[r²SCAN, from the Fermi surface] trigonal Nb1 S3 Ti1 [P3m1]: direction-averaged plasma frequency = 1.44 eV
[r2SCAN] monoclinic Hf1 Mo1 Nb4 Ti2 [C2/m], (10-2) surface plane: vacuum work function = 4.48 eV
[r2SCAN] Na2CaCrRe2B6P12 [Cm], (010) surface, no spin: surface formation energy = 1.87 J/m2
[HSE06] monoclinic N3 W1 Y1 [C2/c]: enthalpy of formation = -1.03 eV per atom
[r2SCAN] monoclinic Bi1 Hf2 O7 Pr1 [P2_1] (remark: 4f moments left out): magnetization M = 0.00 Bohr magnetons per atom
[HSE06+D3] WMoSe2S2 [Pmma]: calculated energy gap = 1.11 eV [experiment: WMoSe2S2 (alloy, P63/mmc): optical gap = 1.74 eV (nanostructure, UV-Vis absorbance)]
[LDA] cubic Er1 Hg2 Mg1 [Fm-3m]: atomic volume = 20.8 Å^3/atom
[r²SCAN+rVV10] orthorhombic As3 I5 In2 Zn4 [Amm2]: atomic volume = 31.0 Å^3/atom
[HSE06] B17O21N3 [C2]: atomic volume = 17.9 Å^3/atom
[r²SCAN+rVV10] rhombohedral As1 Sc2 Se1 [R-3m]: ρ_calc = 4.99 g/cc, E_hull (compound itself excluded from the hull) = 5 meV atom⁻¹, cohesive energy of the solid = 5.32 eV per atom, DOS(E_F) = 0.41 per eV per atom
[r²SCAN+U] monoclinic Bi3 Ni2 O9 Ta1 [P2_1/c]: calculated minimum direct band gap = 3.07 eV
[r2SCAN] Mn3Fe2N3 [I4/mmm]: shear elastic modulus = 101 GPa, modulus of elasticity = 246 GPa